{"formula": "Pb3ZrTi2O9", "sg": "Pm", "case": "Zr_{Ti}⁰ (5-fold site), 30-atom cell", "xc": "r2SCAN", "average nearest-neighbor outward relaxation at the defect site [Å]": 0.099, "largest displacement magnitude among host-lattice atoms [Å]": 0.124}
{"formula": "CuPt-ordered In2AsSb", "sg": "R3m", "case": "(11-20) surface, 6.7 Å film", "xc": "HSE06", "theoretical minimum direct band gap [eV]": 1.131, "experiment": "InAs0.50Sb0.50 (alloy, zinc blende, F-43m): band gap = 0.11 eV (film, 5 K, magneto-infrared transmission)"}
{"formula": "sodium bismuth disulfide (1 0 0) surface", "sg": "Fdd2", "case": "9.9 Å film", "xc": "HSE06@PBE", "theoretical band gap E_g [eV]": 1.4, "experiment": "NaBiS2 (alloy, Fm-3m): band gap = 1.4 eV (nanostructure, optical absorption)"}
{"formula": "monoclinic gallia (1 0 0) surface", "case": "6.0 Å film", "xc": "PBE", "remark": "doubtful: it includes the strain energy of another functional's geometry", "surface energy per unit area [J/m^2]": 0.5}
{"formula": "Sb4Se3Te3", "sg": "C2/m", "xc": "PET-OMAD-S+D3(BJ) (machine-learned potential)", "average volume per atom [Å^3/atom]": 27}
{"formula": "Si5Ge3", "sg": "P-43m", "xc": "PBE", "K_0 [GPa]": 78}
{"formula": "aluminium oxide", "case": "(100) slab, about 12 Å thick, with In for the outermost Al", "xc": "HSE06@PBE", "theoretical minimum direct band gap [eV]": 4.765}
{"formula": "L12 VIr3 (1 1 1) surface", "case": "8.8 Å film", "xc": "r2SCAN", "surface energy per unit area [J/m^2]": 2.7}
{"formula": "Ag3Al4 (1 0 0) surface", "sg": "C2/m", "case": "11.4 Å film", "xc": "PBEsol", "theoretical band gap E_g [eV]": 0.0}
{"formula": "AuAg5", "sg": "P-3m1", "case": "Pd_{Ag} (site 2 of 3), 1 in 20", "xc": "PBEsol", "lattice parameter a [Å]": 2.868, "cell length c [Å]": 13.99, "average distance from the dopant site to its 12 nearest neighbors [Å]": 2.853, "relative change in volume per atom [%]": -0.578}
{"formula": "HfZrCN", "sg": "R3m", "case": "neutral N vacancy, 28-atom cell, from the pure elements", "xc": "revPBE", "remark": "doubtful: it includes the strain energy of another functional's geometry", "ΔE_f [eV]": 3.1}
{"formula": "Hf2Zr2Si3GeO16", "sg": "P-4m2", "xc": "SevenNet-0 (machine-learned potential)", "enthalpy of formation [eV/atom]": -3.0}